Computed values

* Ba4Co2Ti2O11 (No. 139): r2SCAN formation energy -2.71 eV/atom
* LiMgP (No. 131): r2SCANh magnetic moment 0.00 μB/atom
* NaFeO2 (No. 186): r2SCAN+U volume 10.7 Å³/atom [experiment: NaFeO2 (Pna21): volume = 13.60 Å³/atom (diffraction)]
* NaBiTi2O6 (No. 146): HSE06 computed least direct gap 4.28 eV, density 6.01 g/cm³, energy above competing phases 16 meV/atom [experiment: Na0.5Bi0.5TiO3 (alloy, R3c): optical gap = 3.03 eV (ceramic, direct-gap Tauc extrapolation, UV-visible Tauc plot); Na0.5Bi0.5TiO3 (alloy, rhombohedral perovskite, R3c): density = 6.01 g/cm³ (ceramic, X-ray density, powder XRD Rietveld)]
* Cs4V2O7 (C2/m): HSE06 computed least direct gap 5.15 eV
* ScPtSi (No. 62): r2SCAN magnetic moment 0.00 μB/atom
* Ca2Cu2ZnGe3 (P21/m): r2SCAN magnetic moment 0.00 μB/atom
* Cs8Co2Se6I3 (No. 8): r2SCAN+rVV10 computed band gap 0.42 eV
* HfP2S6 (No. 43): r2SCAN density 2.88 g/cm³, energy above competing phases -49 meV/atom, cohesive energy 4.23 eV/atom
* Gd2Au (No. 62): r2SCAN largest atomic moment 7.18 μB, size of the spin polarisation at Fermi level 0.0 %
* Tl2HgSiSe4 (No. 121): r2SCAN+rVV10 shear modulus 13 GPa, Young's modulus 35 GPa
* Sr4SnRu3O12 (P21/c): r2SCAN magnetic moment 0.30 μB/atom
* Rh5Sn3 (No. 193): PBE magnetic moment 0.00 μB/atom
* Na2O (No. 189): r2SCAN formation energy -1.28 eV/atom [experiment: Na2O (Fm-3m): formation enthalpy = -414.22 kJ/mol (298.15 K)]
* ScCuPb (No. 216): r2SCAN bulk modulus 85 GPa
* K2NiPdF6 (No. 123): r2SCAN linear response, Monte Carlo Néel temperature by linear response 591 K
* CsMnO2 (No. 122): r2SCAN+U magnetic moment 1.00 μB/atom
* Cs3Mo2I9 (R3m): r2SCAN+rVV10 density 4.99 g/cm³, cohesive energy 2.96 eV/atom
* Tl5Mo6Te8 (No. 6), NM calculation: r2SCAN volume 31.0 Å³/atom
* hexagonal La(OH)3 (No. 176): r2SCAN volume 10.2 Å³/atom
* RbInSn2 (No. 19): HSE06 computed least direct gap 0.75 eV
* Cs2AgScCl6 (Fm-3m): HSE06 computed band gap 4.92 eV
* SbAs3Se6 (No. 1): r2SCAN+D4 volume 27.3 Å³/atom
* GdPdIn (No. 189): r2SCAN density 9.43 g/cm³, energy above competing phases -51 meV/atom, cohesive energy 4.37 eV/atom, states at Fermi level 0.56 per eV per atom